First-principles data

Pb3Sn2Se4Te (R3m) by PET-MAD-S 1.6 (machine-learned potential) (remark: doubtful: the cell's symmetry or starting geometry may have kept it from a lower structure; without LO-TO splitting) → highest zone-center phonon 162 cm⁻¹
D019 Ni₃Sn, -2.4% [11̄00] uniaxial strain by DFT (r2SCAN) (remark: without LO-TO splitting) → highest zone-center phonon 279 cm⁻¹
ordered Mg₀.₆Hg₀.₄Se (No. 160), at the lattice parameters of Cd₃Hg₂Se₅ by DFT (PBEsol) (remark: without LO-TO splitting) → highest zone-center phonon 289 cm⁻¹
YIrAl₂ (No. 63) by DFT (PBEsol) (remark: without LO-TO splitting) → highest zone-center phonon 352 cm⁻¹
YCuIn (No. 194) by DFT (r2SCAN) (remark: without LO-TO splitting) → highest zone-center phonon 190 cm⁻¹
ScZrNi₂ (No. 225) by DFT-LDA (remark: without LO-TO splitting) → highest zone-center phonon 244 cm⁻¹
TaRhCu₂ (No. 139) by PET-MAD-S 1.6 (machine-learned potential) (remark: without LO-TO splitting) → highest zone-center phonon 236 cm⁻¹
Cd₄HgSeTe₄ (No. 82), -2.4% [110] uniaxial strain by hybrid DFT (HSE06) (remark: without LO-TO splitting) → highest zone-center phonon 172 cm⁻¹
HfZrNiSi₃ (No. 38), at the lattice parameters of HfTiNiSi₃ by MACE-MPA-0 (machine-learned potential) (remark: without LO-TO splitting) → highest zone-center phonon 344 cm⁻¹
ordered Zn₀.₅Cd₀.₅S (No. 122) by DFT (r2SCAN) (remark: without LO-TO splitting) → highest zone-center phonon 316 cm⁻¹
Ca₂HfZrSbP₃ (No. 6), +1% (001) biaxial strain, out-of-plane dimension fixed by DFT (r2SCAN) (remark: without LO-TO splitting) → highest zone-center phonon 307 cm⁻¹
SnWS₄ (No. 187) by r2SCAN+D3(BJ) (remark: without LO-TO splitting) → highest zone-center phonon 415 cm⁻¹
SnPtSe₄ (No. 74) by DFT (PBEsol) (remark: without LO-TO splitting) → highest zone-center phonon 230 cm⁻¹
Al₄CN₂O (No. 121), pressure: 12 GPa by DFT (PBEsol) (remark: without LO-TO splitting) → highest zone-center phonon 873 cm⁻¹
ZrNb₃CN₃ (No. 38) by DFT (PBEsol) (remark: without LO-TO splitting) → highest zone-center phonon 677 cm⁻¹
La3GaC (Pm-3m) by PET-OMat-S (machine-learned potential) (remark: without LO-TO splitting) → highest zone-center phonon 129 cm⁻¹
Ga4AlP3As2 (R3m) by GFN1-xTB (tight binding) (remark: without LO-TO splitting) → highest zone-center phonon 367 cm⁻¹
ordered ScAl₀.₂₅Ga₀.₇₅ (No. 8), pressure: 5 GPa by DFT (PBEsol) (remark: without LO-TO splitting) → highest zone-center phonon 361 cm⁻¹
Cu₃AgCl₄ (No. 121), ε_biax = +1.6% in the (001) plane by DFT (PBEsol) (remark: without LO-TO splitting) → highest zone-center phonon 251 cm⁻¹
Cs₂SrCdBi₂ (No. 115), at the lattice parameters of Cs₂SrMgBi₂ by HSE12 (remark: without LO-TO splitting) → highest zone-center phonon 138 cm⁻¹
PbSiC (No. 8) by hybrid DFT (HSE06) (remark: without LO-TO splitting) → highest zone-center phonon 1742 cm⁻¹
VMo₂NbC₄ (No. 65) by PET-MAD-S 1.6 (machine-learned potential) (remark: without LO-TO splitting) → highest zone-center phonon 623 cm⁻¹
AgSnGaF₆ (No. 149) by DFT (r2SCAN) (remark: without LO-TO splitting) → highest zone-center phonon 513 cm⁻¹
MnTiF6 (Fm-3m), -2% uniaxial strain along [111] by MACE-MPA-0 (machine-learned potential) (remark: without LO-TO splitting) → highest zone-center phonon 631 cm⁻¹
Ti2VSi3 (Amm2), at 8 GPa by DFT (PBEsol) (remark: without LO-TO splitting) → highest zone-center phonon 438 cm⁻¹
Pb₂BiInS₅ (No. 36) by hybrid DFT (HSE06) (remark: without LO-TO splitting) → highest zone-center phonon 349 cm⁻¹
Ga₃Al₅As₄Sb₄ (No. 160) by DFT (PBEsol) (remark: without LO-TO splitting) → highest zone-center phonon 360 cm⁻¹
ordered Si₀.₅Ge₀.₃₇₅Sn₀.₁₂₅ (No. 160) by PET-OMat-S (machine-learned potential) (remark: without LO-TO splitting) → highest zone-center phonon 461 cm⁻¹
WPtAg (P4/nmm), +2.4% biaxial strain in the (001) plane by DFT (PBEsol) (remark: without LO-TO splitting) → highest zone-center phonon 215 cm⁻¹
LiNbO3-type ZnSnO3 (R3c), +3% uniaxial strain along [1-100] by DFT (PBEsol) (remark: without LO-TO splitting) → highest zone-center phonon 659 cm⁻¹
Ba4AsSe2I (P2/m) by DFT-LDA (remark: without LO-TO splitting) → highest zone-center phonon 150 cm⁻¹
LiNO₃ (No. 167) by PBEsol+U (remark: without LO-TO splitting) → highest zone-center phonon 1385 cm⁻¹; vs expt.: highest zone-centre phonon = 1385 cm⁻¹ (single crystal, polarized Raman spectroscopy)